DFT-HSE06 predicts that strontium titanium trioxide (P21/m) has a theoretical minimum direct band gap of 5.894 eV. Measurements on SrTiO3 (cubic perovskite, Pm-3m) find a smallest direct gap of 3.77 eV (single crystal, 300 K, spectroscopic ellipsometry).
DFT-r2SCAN gives Mg2LaPd2 (I4/mmm) a formation energy per atom of -0.67 eV per atom.
DFT-HSE06 gives a Hf_Nb center in Nb2MoZn (P4/mmm) (1 out of 16) (remark: doubtful: it includes the strain energy of another functional's geometry) an energy of substitution of -0.22 eV.
DFT-r2SCAN gives a neutral Ga vacancy in YRuGa (P-6m2) (36-atom cell, from the pure elements) a formation energy of 2.01 eV.
vdW-DF3-opt2 gives the (010) surface plane of In3Ga2As4Sb (Cm) (6.4 Å thick film) a CBM depth below vacuum of 4.69 eV.
r²SCAN+SOC predicts that La substituting for Ta in TaMoN (P4/nmm) (25% La) has a DOS near EF (about ±0.4 eV) of 0.329 states/eV per atom.
vdW-DF2 gives a neutral Ti-on-Hf antisite in Hf2TiSi2 (P4/mbm) (30-atom cell) a DOS near EF (about ±0.4 eV) of 0.811 states/eV per atom.
rev-vdW-DF2 predicts that a (10-10) film of YPt2Ga (about 11 Å thick (on the ordered crystal's own axes), with Au for the outermost Pt) has an electron work function of 3.93 eV.
MACE-MPA-0 (machine-learned potential) predicts that ScPtNiGa (P-6m2) has a volume of 16.1 Å3/atom.
r²SCAN+rVV10 gives a Cr_Se center (site 2 of 2) in beta-selenious anhydride (1 out of 8) a total spin magnetic moment of the cell of 2 μ_B.
r²SCAN+rVV10 predicts that the (10-10) surface plane of RuIr (P-3m1) (7.0 Å thick film) has a DOS near EF (about ±0.2 eV) of 1.153 states/eV per atom.
GAM gives a neutral Al vacancy in Heusler HfCu2Al (Fm-3m) (32-atom cell) a DOS near EF (about ±0.4 eV) of 0.329 states/eV per atom.